When diamond-cubic Ge (space group Fd-3m) is calculated with GFN1-xTB (tight binding) (remark: without LO-TO splitting), the highest Γ-point phonon frequency is 228 1/cm. In experiments on it, the highest zone-centre phonon is 301 cm⁻¹ (Raman spectroscopy).

When AgHgAsS3 (space group Cc) (-1% biaxial strain in the (001) plane) is calculated with HSE06@PBE, the calculated direct gap E_g,dir is 2.214 eV. In experiments on unstrained AgHgAsS3 (Cc), the optical gap is 1.9 eV (at an unstated temperature).

We ran DFT-PBEsol on OsPt2Ni (space group P4/mmm) and found that its density of electronic states g(E) within roughly 0.2 eV on either side of the Fermi level is 1.278 states/eV per atom, its G_H is 134.9 GPa, its Hill-averaged Young's modulus is 353.4 GPa, its single-crystal elastic constant C11 is 432.6 GPa, its single-crystal elastic constant C12 is 257.9 GPa and its single-crystal elastic constant C13 is 235.6 GPa.

When FeNiCdZn (space group Pmm2) (-2.4% biaxial strain in the (001) plane) is calculated with DFT-PBE, the volume per atom is 14.1 Å^3/atom.

We ran DFT (r2SCAN) on Ti3HfSi2Ge2 (space group No. 6) (-1.5% biaxial strain in the (001) plane) and found that its first-shell Ge bond distance (max.) is 2.990 Å and its strain perpendicular to the (001) plane is 1.385 %.

We ran SevenNet-l3i5 (machine-learned potential) on Ba2HfPbO6 (space group P4/mmm) and found that its bulk elastic modulus is 126 GPa.

We ran DFT-PBE on Al6CuIrMo (space group No. 107) and found that its calculated E_g is 0.00 eV.

When a two-dimensional (2D) nanosheet of MoW2S4Se2 is calculated with PW91 (remark: doubtful), the ionization potential is 5.97 eV.

When Ge2ZrHfO6 (space group Pmm2) is calculated with DFT (LDA) (remark: doubtful: it includes the strain energy of another functional's geometry), the formation energy per atom is -2.68 eV per atom.

We ran MACE-MPA-0 (machine-learned potential) on Al2Nb3ZrC2 (space group No. 156) (at 1.5 GPa) and found that its volume per atom is 15.2 Å^3/atom.

When NbTaTiC3 (space group No. 164) (P-3m1 order with 0% unlike pairs) is calculated with DFT-PBE, the density of electronic states g(E) within roughly 0.4 eV on either side of the Fermi level is 0.303 states/eV per atom.

We ran DFT-PBEsol on NiPtCoMn (space group No. 25) (-0.5% biaxial strain in the (100) plane) and found that its magnetic moment is 1.48 μB/atom.

We ran DFT (r2SCAN) on high quartz (silicon(IV) oxide) and found that its volume per atom is 13.9 Å^3/atom. As measured, SiO2 (P6222) has a volume of 13.23 Å³/atom (diffraction).

We ran GLLB-SC on WTeMo2O12 (space group No. 75) (remark: doubtful) and found that its electron band mass is 0.37 m_0.

When NbHf2 (space group No. 164) (at 1 GPa) is calculated with DFT-PBE, the density of electronic states g(E) within roughly 0.2 eV on either side of the Fermi level is 0.965 states/eV per atom.

When InHf3N4 (space group No. 221) is calculated with SevenNet-l3i5 (machine-learned potential), the bulk elastic modulus is 276 GPa.